First-principles data

- LiIn2S3Br [Ima2]: r²SCAN+rVV10 E_form -1.04 eV/atom
- MnRuGe [P-62m]: r2SCAN meta-GGA E_form -0.33 eV/atom
- Rb16PbHg7F32 [P4/mmm]: r²SCAN0 E_form -2.46 eV/atom
- Mn6GeSi [P4/mmm]: r2SCAN meta-GGA E_form -0.22 eV/atom
- VMnCoGa [F-43m]: r2SCAN meta-GGA E_form -0.19 eV/atom
- NbSbO4 [Pna21]: r2SCAN meta-GGA E_form -2.30 eV/atom
- Ga2SnS [I-42d]: r2SCAN meta-GGA E_form -0.28 eV/atom
- Cu2CdGeTe2Se2 [Fmm2]: r²SCAN+rVV10 E_form -0.28 eV/atom
- Zr5N4 [I4/m], treated as non-magnetic: r2SCAN meta-GGA E_form -1.76 eV/atom
- Ti3MoNi [Cmcm]: r2SCAN meta-GGA E_form -0.21 eV/atom
- HfMnNi6 [P6_3/mmc]: r2SCAN meta-GGA E_form -0.29 eV/atom
- MnIr4Ga3 [Pmmm]: r2SCAN meta-GGA E_form -0.47 eV/atom
- La3CuSiS7 [P6_3]: r²SCAN+rVV10 E_form -1.92 eV/atom
- UCuSb2 [P2_1/m]: r²SCAN+rVV10 E_form -0.44 eV/atom
- YZnAsO [P4/nmm]: r²SCAN+rVV10 E_form -2.06 eV/atom
- ScGeSe3 [R-3]: r²SCAN+rVV10 E_form -1.11 eV/atom
- ZnHfN2 [P3m1]: HSE06 hybrid DFT E_form -1.06 eV/atom
- LaGa6 [P4/nbm]: r²SCAN+rVV10 E_form -0.41 eV/atom
- wurtzite-derived MgGeN2: r²SCANh E_form -0.74 eV/atom
- HfNbCu [P4/nmm]: r2SCAN meta-GGA E_form -0.10 eV/atom
- HfTiO4 [P2/c]: r²SCAN+U E_form -3.58 eV/atom; vs measured: HfTiO4 (orthorhombic alpha-PbO2 type, disordered, Pbcn): formation enthalpy -2034 kJ/mol (powder, 298 K, oxide-melt solution calorimetry with tabulated oxide enthalpies)
- matlockite-type BaHCl: r2SCAN meta-GGA E_form -1.86 eV/atom
- Hg3OCl4 [P2_13]: r²SCAN+rVV10 E_form -0.76 eV/atom
- CaF [P4/nmm]: r²SCAN+rVV10 E_form -3.17 eV/atom